Calculations on Ti5CN4 (space group I4/m) (+1.6% biaxial strain in the (001) plane) with DFT-PBE yield an atomic volume of 9.9 Å3/atom.
Calculations on Ti2Sn3O10 (space group Cmmm) (+1.5% shear strain between [001] and [010]) with HSE06+D3(BJ) yield a computed smallest direct gap of 3.314 eV.
Calculations on rhombohedral Li₂O₆WZr (space group R3) (under biaxial strain of -0.5% in the (0001) plane) with HSE06@PBE yield a computed bandgap of 5.06 eV.
Calculations on hexagonal N₈Si₃Zr₃ (space group P6̄) with DFT-HSE06 yield a computed bandgap of 3.24 eV.
With PET-MAD-S 1.6 (machine-learned potential), we obtain for KScHg2F8 (space group Cm) a ΔHf of -2.64 eV per atom.
With MACE-MPA-0 (machine-learned potential), we obtain for orthorhombic HfNb₃O₈ (space group Immm) ((001)-plane biaxial strain: -3%, cell clamped out of plane) an energy difference ΔE with respect to the unstrained lattice of 43.30 meV/atom and an average in-plane stress (σxx + σyy)/2 (tensile > 0) of -20.53 GPa.
Calculations on trigonal LaSe₃Y (space group P3m1) with MACE-MPA-0 (machine-learned potential) yield a Voigt–Reuss–Hill shear modulus of 12.64 GPa, a polycrystalline Young's modulus (Hill) of 35.13 GPa, a single-crystal elastic constant C11 of 77.63 GPa, a single-crystal elastic constant C12 of 53.65 GPa, a single-crystal elastic constant C13 of 43.76 GPa and a single-crystal elastic constant C33 of 55.42 GPa.
Calculations on tetragonal Ba₂O₆PbZr (space group I4/m) with DFT (LDA) yield a computed bandgap of 2.16 eV.
With DFT (LDA), we obtain for an isolated sheet of CdO (remark: doubtful) a ΔHf of -0.84 eV per atom.
Calculations on monoclinic Ni₃PtSi₄Ti₄ (space group Pm) (under biaxial strain of +1.2% in the (001) plane) with DFT-r2SCAN (remark: doubtful: the average over energy may be far from the value at the Fermi level itself, and can even change the other way) yield a density of states within about 0.4 eV of the Fermi energy of 0.473 states/eV per atom.
Calculations on InAgO (space group P4222) with MACE-MPA-0 (machine-learned potential) yield an atomic volume of 21.2 Å3/atom.
With PBE+D3(BJ), we obtain for trigonal ordered GaSe₀.₅S₀.₅ (space group P3m1) (uniaxial [112̄0] strain of -1%) a hole effective mass mh* harmonically averaged over directions of 0.305 m_0, an energy difference ΔE with respect to the unstrained lattice of 0.779 meV/atom and a longitudinal stress in uniaxial tension (+) or compression (−) of -0.956 GPa.
With DFT-PBE, we obtain for trigonal C₃Si₂Ti (space group P3m1) (uniaxial [0001] strain of +1%) a hole effective mass mh* harmonically averaged over directions of 0.773 m_0, an energy difference ΔE with respect to the unstrained lattice of 1.258 meV/atom and a longitudinal stress in uniaxial tension (+) or compression (−) of 3.620 GPa.
Calculations on trigonal C₂ClSc₃ (space group P3̄m1) with SevenNet-0 (machine-learned potential) yield a ΔHf of -1.12 eV per atom.
With PET-OMat-S (machine-learned potential), we obtain for tetragonal CoNiSn₂ (space group P4/mmm) a bulk elastic modulus of 105 GPa.
Calculations on monoclinic ordered Ga₀.₇₅Al₀.₂₅P₀.₇₅As₀.₂₅ (space group Cm) with PBE+D3 yield an average electron effective mass of 0.12 m_0.
Calculations on L12 FeNi₃ (space group Pm3̄m) with MEAM (force field) yield an atomic volume of 11.2 Å3/atom. Experimentally, it has a volume of 11.14 Å³/atom (diffraction).
With GFN1-xTB (tight binding), we obtain for AlGa2PAs2 (space group Imm2) an atomic volume of 22.7 Å3/atom.
Calculations on tetragonal Br₄Ca₃F₂ (space group I4/mmm) with PET-MAD-S 1.6 (machine-learned potential) yield an atomic volume of 33.7 Å3/atom.
Calculations on GaVO4 (space group Cmmm) with rSCAN yield a hole effective mass mh* harmonically averaged over directions of 1.734 m_0.
Calculations on orthorhombic ordered VSn₀.₅Si₀.₅H (space group Pmm2) (in the unit cell of V₂SnGeH₂) with DFT-PBEsol yield a density of states within about 0.2 eV of the Fermi energy of 0.506 states/eV per atom.
With HSE06@PBE, we obtain for trigonal ordered ZnS₀.₅Se₀.₅ (space group P3m1) (uniaxial [0001] strain of -0.5%) a computed smallest direct gap of 2.526 eV.
Calculations on Sc2GaAlO6 (space group R3) (-1.5% biaxial strain in the (0001) plane) with DFT-PBEsol yield a length of lattice vector a of 5.027 Å, a c-axis lattice parameter of 13.91 Å, a density of 4.625 g/cc, a mean nearest-neighbour distance of 1.930 Å, a distance from aluminum to the closest atom in its first coordination shell of 1.882 Å and a longest Al–neighbour distance in the first coordination sphere of 1.963 Å.
With SevenNet-0 (machine-learned potential), we obtain for cubic Cl₆KLiW (space group F4̄3m) a ΔHf of -1.31 eV per atom.
Calculations on trigonal Cd₂HgTe₃ (space group P3m1) with PBEsol+D3(BJ) yield a single-crystal elastic constant C33 of 73.63 GPa, a single-crystal elastic constant C44 of 9.99 GPa, a Poisson's ratio (Hill) of 0.384, a polycrystalline longitudinal elastic wave velocity vl of 3.127 km/s, a polycrystalline transverse sound velocity of 1.356 km/s and a θD from the mean sound velocity of 142.6 K.
Calculations on hexagonal AsCo₃Mn₃P₂ (space group P6̄2m) (shear strain of +2.25% between the [11̄00] and [112̄0] directions) with PW91 yield a net magnetization of 1.01 μB/atom.
With SevenNet-0+D3(BJ) (machine-learned potential), we obtain for LaScO3 (space group I4/mcm) an atomic volume of 13.1 Å3/atom. Experiment gives LaScO3 (Pnma) a volume of 13.31 Å³/atom (diffraction).
Calculations on SiGe (space group P3m1) with MACE-MPA-0 (machine-learned potential) yield a ΔHf of 0.02 eV per atom.
Calculations on tetragonal ordered In₀.₈Ga₀.₂As (space group I4̄m2) with DFT-PBE yield a ΔHf of -0.25 eV per atom.
With DFT-PBEsol, we obtain for tetragonal ordered SrHf₀.₅Ti₀.₅O₃ (space group I4/m) ((110)-plane biaxial strain: +2.4%, cell clamped out of plane) a mean nearest-neighbour distance of 2.128 Å, a distance from hafnium to the closest atom in its first coordination shell of 2.062 Å and a longest Hf–neighbour distance in the first coordination sphere of 2.099 Å.
Calculations on A15 Mo₃Si (under biaxial strain of -1% in the (110) plane) with DFT-PBE yield a density of 9.006 g/cc, a mean nearest-neighbour distance of 2.511 Å, a distance from molybdenum to the closest atom in its first coordination shell of 2.427 Å, a longest Mo–neighbour distance in the first coordination sphere of 3.012 Å and an εzz (z normal to the (110) plane) of 0.837 %. In the lab, unstrained Mo3Si (A15, Pm-3n) shows a density of 8.97 g/cm³ (from lattice constants, X-ray).
With DFT-r2SCAN, we obtain for CoNi2Cu2 (space group R3m) (-1.5% biaxial strain in the (0001) plane) a net magnetization of 0.57 μB/atom.